CHGNet 0.3.0 (machine-learned potential) gives AsBiO4 (space group Cmcm) a shear modulus (Hill average) of 19.09 GPa, a Young's modulus (Hill average) of 49.93 GPa, a Poisson's ratio (Hill average) of 0.308, a longitudinal speed of sound in a polycrystal of 3.405 km/s, a transverse speed of sound in a polycrystal of 1.794 km/s and an elastic Debye temperature of 235.8 K.
GGA-PBEsol gives RuCu9Al2 (space group P-3m1) (pressurized to 7.5 GPa) a density of states within about 0.4 eV of the Fermi level of 0.460 states/eV per atom.
GGA-PBEsol gives orthorhombic MoGe2 (+3% biaxial strain in (001), no Poisson relaxation) a calculated band gap of 0.00 eV. Experimentally, unstrained MoGe2 (phase not stated) has a band gap of 0 eV (metallic, no gap).
GGA-PBEsol predicts that HfSiO4 (space group P-421m) has a volume of 10.0 Å³ per atom. In experiments on HfSiO4 (I41/amd), the volume is 10.73 Å³/atom (diffraction).
PET-OMat-S (machine-learned potential) gives LaLuH6 (space group R-3m) a volume of 9.3 Å³ per atom.
PET-MAD-S 1.6+D3(BJ) (machine-learned potential) gives LiSbS2 (space group P4/mmm) a volume of 19.5 Å³ per atom.
GGA-PBE gives GaSc3N4 (space group Imma) a density of 4.838 g/cm³, a mean distance to the nearest neighbour of 2.178 Å, a lattice constant a of 4.488 Å, a lattice constant b of 4.508 Å and a lattice constant c of 17.68 Å.
GGA-PBEsol predicts that Ca2In3As3 (space group P4mm) has a lowest optical phonon at the zone centre (negative if imaginary) of 46.40 cm⁻¹.